{"formula": "orthorhombic Ba₃N₄", "sg": "Immm, orthorhombic", "xc": "r2SCAN+rVV10", "density [g/cm³]": 4.73, "energy above competing phases [meV/atom]": 41, "cohesive energy [eV/atom]": 4.37, "states at Fermi level [per eV per atom]": 0.55}
{"formula": "2D layered perovskite Cs₃I₉Sb₂", "lab value": "volume = 45.73 Å³/atom (diffraction)", "xc": "r2SCAN+rVV10", "volume [Å³/atom]": 45}
{"formula": "tetragonal Ba₂Sb", "sg": "I4/mmm, tetragonal", "lab value": "density = 5.23 g/cm³ (La2Sb type, X-ray diffraction)", "xc": "r2SCAN+rVV10", "density [g/cm³]": 5.15, "energy above competing phases [meV/atom]": 22, "cohesive energy [eV/atom]": 3.52, "states at Fermi level [per eV per atom]": 0.45}
{"formula": "Cs2MgSnH6", "sg": "Fm-3m", "xc": "DFT-HSE06", "net moment [μB/atom]": 0.0}
{"formula": "NaScSi2O6", "sg": "C2/c", "xc": "DFT-r2SCAN", "electronic permittivity": 2.95, "lowest optical vibration at Γ [cm⁻¹]": 100, "highest vibration at Γ, with the longitudinal shift [cm⁻¹]": 1150}
{"formula": "tetragonal Hf₂N₃Rb", "sg": "I4/mmm, tetragonal", "xc": "PET-MAD, harmonic, on a structure that the potential relaxed and DFT didn't", "lowest optical phonon at Γ (negative if imaginary) by a learned potential [cm⁻¹]": 120, "highest phonon at Γ without the LO shift by a learned potential [cm⁻¹]": 758, "lowest phonon among the waves that double the cell (negative if imaginary) by a learned potential [cm⁻¹]": 66, "most imaginary phonon (negative, or 0 if there is none) by a learned potential [cm⁻¹]": 0, "top of the phonon spectrum by a learned potential [cm⁻¹]": 867, "mean phonon frequency by a learned potential [cm⁻¹]": 309}
{"formula": "orthorhombic Hf₃Ni₂Sb₃Tc", "sg": "Imm2, orthorhombic", "xc": "DFT-r2SCAN", "volume [Å³/atom]": 20}
{"formula": "cubic Be₅Pd", "sg": "F-43m, cubic", "xc": "r2SCAN+rVV10", "energy of formation [eV/atom]": -0.3}
{"formula": "orthorhombic Ag₂GePbS₄", "sg": "Ama2, orthorhombic", "xc": "a calculation of effective masses (r2SCAN on HSE06's structure, without spin-orbit coupling)", "hole mass in the lightest direction [mₑ]": 0.68, "hole mass in the heaviest direction [mₑ]": 2.41, "holes' distance to the next band at their edge [eV]": 0.00, "electrons' least distance to the next band, among the states near their edge [eV]": 0.12, "holes' least distance to the next band, among the states near their edge [eV]": 0.00, "greatest mass of either carrier in any direction in r2SCAN [mₑ]": 2.41}
{"formula": "rhombohedral Br₃Pb", "sg": "R-3, rhombohedral", "xc": "DFT-r2SCAN", "volume [Å³/atom]": 34}
{"formula": "rhombohedral As₃Be₂Mg₂", "sg": "R-3m, rhombohedral", "xc": "phonons alone in r2SCAN, at 300 K", "mean free path of electrons at 300 K in r2SCAN [nm]": 6.1}
{"formula": "L10-ordered IrMn", "xc": "time-dependent r2SCAN", "main peak of electron energy loss by TDDFT [eV]": 29.8}